* BaPbTi2O6 in Pm, -1.5% biaxial strain in the (001) plane: PBEsol calculated smallest direct gap 1.905 eV
* molybdenum(III) chloride, atomically thin sheet, +3.6% biaxial strain in its plane: HSE06@PBE (remark: doubtful) electron affinity 4.84 eV
* ordered NiSe0.5Te0.5 in P-4m2, No. 115: PBEsol density of states within about 0.4 eV of the Fermi level 0.937 states/eV per atom
* B2 CdAu in Pm-3m, No. 221: revPBE calculated band gap 0.00 eV
* ordered Ge0.75Sn0.25 in C2/m, No. 12, +1.5% shear strain between [001] and [010]: PBEsol mean distance to the nearest neighbour 2.507 Å, shortest distance from Ge to its first shell of neighbours 2.440 Å, longest distance from Ge to its first shell of neighbours 2.623 Å
* Heusler Co2FeGe in Fm-3m: WC mean Fermi velocity 2.587 10⁵ m/s, largest spin moment on one atom 2.763 μB
* Fe5Co3 intermetallic in Im-3m, No. 229, +1.6% biaxial strain in the (001) plane: LDA net magnetic moment 2.32 μB/atom
* lithium hydride in Fm-3m, No. 225, -2% uniaxial strain along [111]: LDA lowest optical phonon at the zone centre (negative if imaginary) 667.4 cm⁻¹, mean electronic relative permittivity 5.055; vs lab value: unstrained LiH (Fm-3m): electronic permittivity = 3.61
* ordered Al0.5InGa0.5O3 in R3, No. 146, on the lattice of ScIn2GaO6: r2SCANh calculated band gap 2.75 eV
* Fe2Ga intermetallic in Cmmm, No. 65, at 6 GPa: PBEsol longest distance from Ga to its first shell of neighbours 2.622 Å, change in volume -3.243 %
* ScHf2Nb intermetallic in Pmm2, No. 25, -1% biaxial strain in the (001) plane: PBEsol calculated band gap 0.00 eV
* ordered CdS0.5Se0.5 in Cm, No. 8: r2SCAN lattice constant a 15.71 Å, lattice constant b 4.254 Å, lattice constant c 10.12 Å, density 5.134 g/cm³, mean distance to the nearest neighbour 2.577 Å
* tungsten molybdenum nitride WMo2N3 in Cm, No. 8: PET-MAD-S 1.6 (machine-learned potential) volume 10.0 Å³/atom
* ordered Cd0.25Hg0.25Zn0.5S in P3m1, No. 156: HSE06@PBE calculated smallest direct gap 1.585 eV
* Hf2Ta2Mo5Cr3 intermetallic in P63/mmc, No. 194: PBE largest spin moment on one atom 0.000 μB
* CsMnMo2O8 in P-1: PBE+U formation energy -2.14 eV/atom